First-principles data

Task: estimate the HSE result for Pb2SnSe2Te (Immm).
Answer: mean atomic volume 30 A^3/atom

Q: What does HSE give for Mn2HgCd3Te6 (P3m1) (with the lattice vectors of Cd3HgZn2Te6)?
A: The calculated VBM–CBM gap is 1.2 eV.

Task: estimate the vdW-DF3-opt1 result for TiSn2O6 (P-31m) (remark: without LO-TO splitting).
Answer: ω_max(Γ) 697 cm-1

Q: What does PET-OMat-S (machine-learned potential) give for Bi2AsN (P4/mmm)?
A: The G_VRH is 39.05 GPa, the modulus of elasticity (Hill average) is 102.0 GPa, the c11 is 141.3 GPa, the c12 is 91.76 GPa, the c13 is 33.48 GPa and the c33 is 191.5 GPa.

Task: estimate the HISS result for Al3Cu (P2_1/m) (with the lattice vectors of AgAl3).
Answer: calculated VBM–CBM gap 0.0 eV

Task: estimate the r²SCAN result for CuLaMg2P3 (P6_3/mmc).
Answer: calculated VBM–CBM gap 0.0 eV

Q: What does HSE give for beta-cristobalite silica (I-42d) ((001) biaxial strain, ε = -0.8%)?
A: The strain perpendicular to the (001) plane is 0.338 %.

Task: estimate the OFR2 result for LaAg2As2 (P-3m1).
Answer: mean atomic volume 23 A^3/atom

Q: What does r²SCAN give for ScTaN2O (Pmc21)?
A: The E_f is -2.1 eV atom⁻¹.

In the lab, Ge3Si7 (alloy, Fd-3m) shows a highest zone-centre phonon of 499 cm⁻¹ (film, Raman).
Task: estimate the MACE-MPA-0 (machine-learned potential) result for Ge3Si7 (R3m) (-0.75% biaxial strain in the (0001) plane) (remark: without LO-TO splitting).
Answer: ω_max(Γ) 417 cm-1

Task: estimate the r²SCAN result for GaNiFeNb (I-4m2).
Answer: net spin moment 0.5 μB per atom

Task: estimate the HSE result for In3CuAs2Se2 (P-4m2).
Answer: calculated minimum direct energy gap 0.468 eV

Q: What does optPBE-vdW give for AlGaB2Sb4 (Pmm2) ((001) biaxial strain, ε = +2%)?
A: The lowest Γ-point phonon frequency excluding acoustic modes (imaginary reported as negative) is 63.38 cm-1.

Task: estimate the r²SCAN result for Pb5S2Se3 (Immm).
Answer: calculated VBM–CBM gap 0.7 eV

Task: estimate the GGA-PBEsol result for GaPd2Zr (Fm-3m).
Answer: electronic DOS in a window of about ±0.2 eV centered on the Fermi energy 0.669 states/eV per atom and mean Fermi speed 3.855 10⁵ m/s

Task: estimate the r²SCAN result for ordered InSe0.5S0.5 (R3m).
Answer: mean atomic volume 25 A^3/atom

Task: estimate the HSE result for Na2POF5 (Imm2).
Answer: electron effective mass m* 0.61 m_0

Task: estimate the r²SCAN+D3(BJ)-ATM result for Rb4I3BrF4 (Amm2) (remark: without LO-TO splitting).
Answer: ω_max(Γ) 269 cm-1

Task: estimate the GGA-PBEsol result for Zn2Hg2BeSe5 (I-4m2) (+1.2% strain applied along the [100] axis) (remark: without LO-TO splitting).
Answer: ω_max(Γ) 463 cm-1

Q: What does GGA-PBEsol give for WLi3O3F3 (R3)?
A: The lowest Γ-point phonon frequency excluding acoustic modes (imaginary reported as negative) is 153.1 cm-1, the mean clamped-ion dielectric constant is 2.905, the n_avg (long-wavelength limit, mean over directions) is 1.704 and the signed birefringence (nε − nω) is -0.120.

Q: What does HSEsol give for GaCuMg (I4mm)?
A: The electronic DOS in a window of about ±0.2 eV centered on the Fermi energy is 0.253 states/eV per atom and the mean Fermi speed is 11.55 10⁵ m/s.

Q: What does PET-OMat-S (machine-learned potential) give for zirconium carbosulfide (R3m)?
A: The c44 is 134.5 GPa, the isotropic Poisson ratio (VRH) is 0.218, the aggregate compressional wave velocity VP is 7.183 km s⁻¹, the isotropic aggregate VS is 4.311 km s⁻¹ and the Debye temperature from elastic constants is 569.7 K.

Task: estimate the HSE result for InTlCs2Te2 (Pm) (superlattice, 2/2 stacking).
Answer: calculated VBM–CBM gap 1.7 eV

Task: estimate the GGA-PBEsol result for Cd4MgTe2S3 (Cm).
Answer: mean atomic volume 28 A^3/atom